{"formula": "Cs2V2HF5", "sg": "Amm2", "xc": "r2SCAN+U", "formation enthalpy [eV/atom]": -2.57}
{"formula": "Na2BeB6", "sg": "P4/mmm", "xc": "GGA-PBE", "formation enthalpy [eV/atom]": 0.08}
{"formula": "CaLi2I4", "sg": "I-4", "case": "start: r²SCAN", "xc": "G0W0 from r2SCAN", "smallest vertical quasi-particle gap at the G₀W₀ level with an r²SCAN reference [eV]": 6.49, "smallest vertical gap minus band gap by single-shot GW on r2SCAN orbitals [eV]": 0.00}
{"formula": "Cu2OCl2", "sg": "Fddd", "xc": "r2SCAN+rVV10", "bulk modulus B0 [GPa]": 46}
{"formula": "Rb2AgCuF6", "sg": "P4/mbm", "xc": "r2SCAN+rVV10", "cell volume per atom [Å3/atom]": 15.2}
{"formula": "GaCsS2", "sg": "Fddd", "xc": "GGA-PBE", "magnetization M [μ_B/atom]": 0.00}
{"formula": "U3BC2", "sg": "C2/m", "xc": "r²SCAN", "maximum local moment m_max [μ_B]": 1.42, "volume magnetization μ0M [T]": 0.00, "spin polarization ratio at the Fermi energy (absolute value) [%]": 0.0, "energy gain of the FM state over the most stable alternative spin configuration [meV per magnetic atom]": -44}
{"formula": "Ni2NaGeO6", "sg": "C2/m", "xc": "r2SCAN+rVV10", "remark": "the magnetic order is undecided", "magnetization M [μ_B/atom]": 0.10}
{"formula": "Gd6FeBi2", "sg": "P-62m", "xc": "r2SCAN+rVV10", "formation enthalpy [eV/atom]": -0.57}
{"formula": "CrMnAsO6", "sg": "P312", "xc": "r²SCAN", "theoretical density [g/cm^3]": 5.47, "E_coh [eV/atom]": 4.81}
{"formula": "Fe2Mn4As3", "sg": "Amm2", "xc": "GGA-PBE", "maximum local moment m_max [μ_B]": 3.02, "volume magnetization μ0M [T]": 1.32, "spin polarization ratio at the Fermi energy (absolute value) [%]": 33, "energy gain of the FM state over the most stable alternative spin configuration [meV per magnetic atom]": 17}
{"formula": "TcNiCa3O6", "sg": "R-3c", "xc": "r²SCAN", "remark": "the magnetic order is undecided", "maximum local moment m_max [μ_B]": 1.60, "volume magnetization μ0M [T]": 0.09, "energy gain of the FM state over the most stable alternative spin configuration [meV per magnetic atom]": -29}
{"formula": "Hg2GeSe4", "sg": "I-42m", "xc": "HSEsol", "cell volume per atom [Å3/atom]": 27.6, "experiment": "Hg2GeSe4 (I-4): volume = 25.87 Å³/atom (150 K, diffraction)"}
{"formula": "MgNiSi", "sg": "P4/nmm", "xc": "r²SCAN", "formation enthalpy [eV/atom]": -0.39}
{"formula": "Os3ThB2", "sg": "P6/mmm", "case": "compare: mixture", "xc": "BEEF-vdW", "energy of formation ΔEf at the BEEF-vdW level [eV/atom]": -0.371, "σ(ΔEf) over the BEEF-vdW ensemble [eV/atom]": 0.029, "ensemble spread of the energy of decomposition into competing phases [meV per atom]": 86, "ensemble fraction with E < E(competing-phase mixture) [%]": 31}
{"formula": "LuLiO2", "sg": "P2_1/m", "xc": "HSE", "cell volume per atom [Å3/atom]": 12.8}
{"formula": "ilmenite TiMgO3", "xc": "GGA-PBE", "magnetization M [μ_B/atom]": 0.00}
{"formula": "Ca2MnCuSi2", "sg": "P4/nmm", "xc": "r²SCAN", "theoretical density [g/cm^3]": 3.54, "energy relative to competing phases [meV per atom]": 3, "E_coh [eV/atom]": 3.92, "density of states at the Fermi energy [per eV per atom]": 0.28}
{"formula": "Be2MgN2", "sg": "P-3m1", "xc": "GGA-PBE", "shear modulus of elasticity [GPa]": 165, "Young's modulus (Y) [GPa]": 380}
{"formula": "cubic SrF2", "sg": "Fm-3m", "xc": "a Pourbaix diagram (r2SCAN, with tabulated energies of ions and oxides)", "max. atomic fraction in aqueous or gaseous species (O and H not counted, pH = 5 to 9, E = 0.6 to 1 V) [%]": 100, "volume ratio of oxygen-containing solid products to the parent phase at its least stable point within pH 5 to 9 and 0.6 to 1 V": 0.0, "largest thermodynamic driving force for aqueous decomposition ΔG_pbx from 0.6 to 1 V at pH 5 to 9 [eV/atom]": 0.18, "decimal logarithm of the peak solubility in mol/kg for 5 ≤ pH ≤ 9 and 0.6 V ≤ E ≤ 1 V": -2.9}
{"formula": "LiCaSb", "sg": "Pnma", "case": "temperature: 300, doping: 20", "xc": "r2SCAN's bands with HSE06's correction to the gap (with spin-orbit coupling)", "calculated Eg with SOC (negative values indicate band overlap) [eV]": 1.02}
{"formula": "Pd2NaO4", "sg": "Pm", "xc": "r²SCAN", "formation enthalpy [eV/atom]": -0.81}
{"formula": "AgCoF5", "sg": "C2/c", "xc": "r²SCAN", "largest altermagnetic band splitting [eV]": 0.10, "average altermagnetic spin splitting [eV]": 0.013, "energy by which the lowest altermagnetic ordering is favored over its best non-AM competitor [meV per magnetic atom]": 8.1}
{"formula": "V4NbC4", "sg": "I4/m", "xc": "GGA-PBEsol", "magnetization M [μ_B/atom]": 0.00}